Computed values

According to PBE+D3(BJ), rhombohedral GaAgSeTe (#160) (remark: doubtful) has a c lattice constant of 25.45 angstrom and a mean distance d_avg of the 4 nearest atoms from the Ag site of 2.729 angstrom.

According to PBE, Hf2ZrTiO8 (I-42m) (+0.8% uniaxial strain along [100]) has a c lattice constant of 10.51 angstrom, a crystal density of 7.722 g/cm3, an avg. NN distance r_NN of 1.983 angstrom, a shortest Hf–neighbor distance in the first coordination shell of 2.046 angstrom, a first-shell Hf bond distance (max.) of 2.053 angstrom and an average transverse strain of -0.241 %.

According to PBEsol, tetragonal Ca2SrF6 (#139) (+3% [100] uniaxial strain) has a c lattice constant of 16.62 angstrom, a crystal density of 3.623 g/cm3, an avg. NN distance r_NN of 2.375 angstrom, a shortest Ca–neighbor distance in the first coordination shell of 2.347 angstrom, a first-shell Ca bond distance (max.) of 2.417 angstrom and an average transverse strain of -0.881 %.

According to PBEsol, δ′-niobium nitride (#194) (ε_biax = -2% in the (10-10) plane) has a c lattice constant of 5.396 angstrom, a crystal density of 8.749 g/cm3, an avg. NN distance r_NN of 2.165 angstrom, a shortest N–neighbor distance in the first coordination shell of 2.165 angstrom, a first-shell N bond distance (max.) of 2.185 angstrom and a (10-10) out-of-plane strain of 1.341 %. As measured, unstrained NbN (B1 (NaCl), Fm-3m) has a density of 8.43 g/cm³. As measured, unstrained NbN (δ', anti-NiAs type, P63/mmc) has a = 2.968, c = 5.549 Å (298 K).

At the r2SCAN level, 33R-silicon carbide (+1.5% [11-20] uniaxial strain) shows a c lattice constant of 82.98 angstrom, a crystal density of 3.190 g/cm3, an avg. NN distance r_NN of 1.886 angstrom, a shortest C–neighbor distance in the first coordination shell of 1.885 angstrom, a first-shell C bond distance (max.) of 1.899 angstrom and an average transverse strain of -0.204 %. Measurements on unstrained SiC (33R, R3m) find a = 3.08, c = 83.1 Å. Measurements on unstrained SiC (hexagonal, P63mc) find a density of 3.21 g/cm³ (293 K).

According to PBEsol, tetragonal SnTiCa2O6 (#99) (remark: doubtful) has a c lattice constant of 8.212 angstrom.

At the PBEsol level, tetragonal AlCuGeSe4 (#82) (ε_biax = -2% in the (100) plane) shows a c lattice constant of 10.44 angstrom, a crystal density of 5.108 g/cm3, an avg. NN distance r_NN of 2.395 angstrom, a shortest Ge–neighbor distance in the first coordination shell of 2.390 angstrom, a first-shell Ge bond distance (max.) of 2.396 angstrom and a (100) out-of-plane strain of 1.979 %. In the lab, unstrained AlCuGeSe4 (I-4) shows a = 5.565, c = 10.682 Å (295 K, powder X-ray diffraction). In the lab, unstrained AlCuGeSe4 (tetragonal) shows a density of 4.75 g/cm³ (experimental density).

At the PBE level, rhombohedral Nb5C2N3 (#166) (ε_biax = +2% in the (10-10) plane) shows a c lattice constant of 39.60 angstrom, a crystal density of 7.784 g/cm3, an avg. NN distance r_NN of 2.207 angstrom, a shortest C–neighbor distance in the first coordination shell of 2.180 angstrom, a first-shell C bond distance (max.) of 2.208 angstrom and a (10-10) out-of-plane strain of -1.430 %.

According to PBEsol, macedonite (lead titanate) (+1.5% [110] uniaxial strain) (remark: doubtful) has a c lattice constant of 4.106 angstrom and an average transverse strain of -0.941 %. In the lab, unstrained PbTiO3 (P4mm) shows a = 3.904, c = 4.157 Å (295 K, experimental ambient value quoted from Joseph et al.).

According to PBEsol, tetragonal ordered Sn0.5Ge1.5Pb (#119) (+4.5% [100] uniaxial strain) has a c lattice constant of 18.35 angstrom, a crystal density of 6.679 g/cm3, an avg. NN distance r_NN of 2.709 angstrom, a shortest Ge–neighbor distance in the first coordination shell of 2.675 angstrom, a first-shell Ge bond distance (max.) of 2.759 angstrom and an average transverse strain of -1.268 %.

At the PBE level, tetragonal BiTaNa2O6 (#123) (+1% [100] uniaxial strain) shows a c lattice constant of 8.167 angstrom, a crystal density of 6.437 g/cm3, an avg. NN distance r_NN of 2.171 angstrom, a shortest Bi–neighbor distance in the first coordination shell of 2.038 angstrom, a first-shell Bi bond distance (max.) of 2.131 angstrom and an average transverse strain of -0.096 %.

According to PBE, tetragonal GeSi6C7 (#119) (ε_biax = -3% in the (100) plane) has a c lattice constant of 29.93 angstrom, a crystal density of 3.784 g/cm3, an avg. NN distance r_NN of 1.861 angstrom, a shortest Ge–neighbor distance in the first coordination shell of 1.923 angstrom, a first-shell Ge bond distance (max.) of 1.945 angstrom and a (100) out-of-plane strain of 1.061 %.